Calculated properties

compound; symmetry; system; functional; remark; result; measured
ScNi4Sn; F-43m; compare: elements; DFT-PBEsol; -; "volume in PBEsol 13.15 Å³ per atom; formation energy in PBEsol -0.446 eV per atom"; volume = 13.67 Å³/atom (diffraction)
(100)-oriented YZr2N surface; Cmmm; -; DFT-r2SCAN; -; work function 3.64 eV; -
(100)-oriented CuNiVO4 surface; P4122; -; r2SCAN+U; -; "adsorption energy of H2O on a metal or metalloid ion -0.87 eV; adsorption energy of CO on a metal or metalloid ion -1.29 eV; adsorption energy of CO on a metal or metalloid ion less that of H2O -0.42 eV"; -
cristobalite-type BAsO4; I-4; -; DFT-HSE06; -; computed least direct gap 7.30 eV; -
Be5Sb2Te4; Pnma; -; r2SCAN+rVV10; -; formation energy -0.31 eV/atom; -
Hg3Cd8MoTe8Se4; Cm; -; r2SCAN+rVV10; the magnetic order is undecided; "largest atomic moment 2.54 μB; magnetisation 0.06 T; lead of parallel spins over the best other order -2 meV per magnetic atom"; -
TlAs; P4/nmm; -; r2SCAN+rVV10; -; volume 25.0 Å³/atom; -
BaHfN2; Pna21; -; DFT-r2SCAN; -; "density 7.22 g/cm³; energy above competing phases 38 meV/atom; cohesive energy 6.03 eV/atom"; -
Zr3TiSn4O12; P1; -; DFT-r2SCAN; -; "density 5.77 g/cm³; energy above competing phases 55 meV/atom; cohesive energy 6.13 eV/atom"; -
Rb3Ca2F7; I4/mmm; -; r2SCAN+rVV10; -; "shear modulus 23 GPa; Young's modulus 60 GPa"; -
Sc2Hf6Ga3C4Br; P-6m2; -; DFT-r2SCAN; -; formation energy -0.92 eV/atom; -
SiS2; P42/nmc; -; DFT-PBEsol; -; net magnetic moment 0.00 μB/atom; -